First-principles data

With GW (G0W0 from r2SCAN), we obtain for Sr2In2O5 in I-42m (on the lattice of Ba2In2O5) a calculated bandgap of 2.88 eV. Calculations on Sr3N2 in C2/m with DFT-HSE06 yield a calculated bandgap of 1.59 eV. Calculations on LiCuIn2Se4 in I-42m with GW (G0W0 from HSE06) yield a calculated bandgap of 1.40 eV. As measured, LiCuIn2Se4 (alloy, I-42d) has a band gap of 1.5 eV. Calculations on PbGe2 in C2/m with DFT-PBEsol yield a calculated bandgap of 0.00 eV. With DFT-HSE06, we obtain for Mo2WB2 in P4/mbm a calculated bandgap of 0.00 eV. With GW (G0W0 from HSE06), we obtain for ordered Sc0.5In0.5N in Cmmm a calculated bandgap of 2.29 eV. Calculations on Ti2Li in I4/mmm with DFT-PBEsol yield a calculated bandgap of 0.00 eV. Calculations on BeSiAs2 in I-42d (on the lattice of BeSiP2) with DFT-r2SCAN yield a calculated bandgap of 1.00 eV. With WC, we obtain for K2Li2HfSe4 in C2/m a calculated bandgap of 0.93 eV. With CAM-B3LYP, we obtain for chalcopyrite CuBSe2 in I-42d (-3% uniaxial strain along [001]) a calculated bandgap of 5.09 eV. With DFT-HSE06, we obtain for ordered Ba0.5Ca0.5Se in P63/mmc a calculated bandgap of 2.67 eV. With PBEsol+DMFT, we obtain for Ru2Ga3 in I4/mmm a calculated bandgap of 0.00 eV. Calculations on Na2HfSeO6 in R-3 with BLYP yield a calculated bandgap of 2.18 eV. With PBEsol+DMFT, we obtain for Co2CrTe4 in P-42m (remark: not the ground state) a calculated bandgap of 0.00 eV. With DFT-HSE06, we obtain for Zr3Pt2 in P-3m1 a calculated bandgap of 0.00 eV. Calculations on HfTiCoNi in Amm2 (on the lattice of HfZrCoNi) with DFT-HSE06 yield a calculated bandgap of 0.00 eV.